First-principles data

r²SCANh predicts that orthorhombic SmCrO3 has a Debye temperature (Θ_D) of 560 K.
DFT-r2SCAN predicts that NaV2O5 (Pmmn) has an atomic volume of 12.1 Å³/atom. As measured, it has a volume of 12.12 Å³/atom (diffraction).
B3LYP gives CeMoO4Cl (No. 7) a net magnetization of 0.14 Bohr magnetons per atom.
PBE0 predicts that Ba2YGaTe5 (No. 36) has a calculated min. direct gap of 1.78 eV. Experimentally, it has a band gap of 1.08 eV (powder, diffuse reflectance).
optB88-vdW predicts that C16 Zr2Ni (No. 140) has a cell length a of 6.482 Å and a lattice parameter c of 5.214 Å. As measured, it has a = 6.425, c = 5.299 Å (tetragonal, X-ray diffraction).
MS2 gives NbFeSb (F-43m) a formation enthalpy of -0.31 eV per atom.
PBE0 gives CdCl2-type NiCl2 an atomic volume of 23.3 Å³/atom. As measured, it has a volume of 20.31 Å³/atom (diffraction).
r²SCAN+D3 predicts that MnB4 (No. 14) has an effective isotropic shear modulus μ of 269 GPa, an isotropic modulus of elasticity E of 615 GPa, an aggregate Poisson's ratio of 0.142, an elastic stiffness constant C11 of 566 GPa, an elastic stiffness constant C12 of 84.7 GPa and an elastic stiffness constant C13 of 112 GPa.
DFT (LDA) predicts that hexagonal WC has a cell length a of 2.884 Å and a lattice parameter c of 2.812 Å. When WC (P-6m2) is measured, a = 2.906, c = 2.836 Å (298 K, grains in Co-bonded hard alloy, nitrided, X-ray diffraction).
DFT-PBE gives Na7Co2O6 (No. 15) a cell length a of 14.889 Å, a cell parameter along the b axis of 5.798 Å, a lattice parameter c of 10.588 Å and an angle β between lattice vectors a and c of 105.05 °.
B3LYP gives wulfenite (PbMoO4) (No. 88) an electronic contribution to the dielectric constant of 4.39.
DFT-PBE predicts that rock-salt CaO (Fm-3m) (remark: of the electrons alone, at long wavelengths) has an optical index n of 1.95 and a birefringence of 0.000. Experimentally, it has a refractive index of 1.837 (at 600 nm).